First-principles data

Crystal & Symmetry & Theory & Volume [Å³ per atom] & measured \\
\hline
HfZr3Ge2C2 & P3m1 & r2SCAN & 16.4 & - \\
Sc$_2$RhSi$_3$ & P6$_3$/mmc & r2SCAN & 16.8 & - \\
Bi$_2$MnSe$_4$ & Fd$\bar{3}$m & r²SCAN+rVV10 & 28.7 & - \\
Sc$_4$C$_2$SeS & P$\bar{6}$m2 & r2SCAN & 15.9 & - \\
MgZnNi4O8 & C2/m & r²SCAN+U & 10.1 & - \\
LaInO$_3$ & P2$_1$/m & r2SCAN & 16.3 & LaInO3 (Pnma): volume 13.97 Å³/atom (295 K, diffraction) \\
cubic Er-Cu-Cd compound ErCu4Cd & F-43m & r2SCAN & 15.0 & volume 15.40 Å³/atom (diffraction) \\
MnCu6Zn & P-6m2 & r2SCAN & 12.1 & - \\
Sr$_2$LaRh$_4$Sb$_3$ & P$\bar{4}$m2 & r2SCAN & 23.3 & - \\
MnPdP & P4/nmm & r2SCAN & 13.3 & - \\
Pd$_3$Pt$_2$Zn & Cmmm & r2SCAN & 14.7 & - \\
Y$_4$GaSn$_3$ & Pmm2 & r2SCAN & 26.7 & - \\
La$_4$IrPdTe$_2$ & P2/m & r²SCAN+rVV10 & 30.5 & - \\
Y$_2$AlSn & P2$_1$/m & r2SCAN & 26.4 & - \\
TlCdO(AsO4) & C2/c & r2SCAN & 14.0 & - \\
MgHfBi & P4/nmm & r2SCAN & 23.9 & - \\
CaPd6Au6 & Immm & r2SCAN & 17.6 & - \\
ordered TaW$_{0.25}$Mo$_{0.75}$ & Pmmm & r2SCAN & 16.7 & - \\
Zr$_4$InC$_2$Bi & P$\bar{6}$m2 & r2SCAN & 18.6 & - \\
Cu$_2$InSeS$_2$ & Cc & r2SCAN & 20.8 & - \\
MnPt$_3$Zn$_2$ & P4/mmm & r2SCAN & 14.3 & - \\
PrMn2O5 & Pbam & r²SCAN+U & 11.8 & volume 11.60 Å³/atom (diffraction) \\
Mg3HfIr4 & P4/mmm & r2SCAN & 15.3 & - \\
La$_2$AsS & P4/mmm & r²SCAN+rVV10 & 27.4 & - \\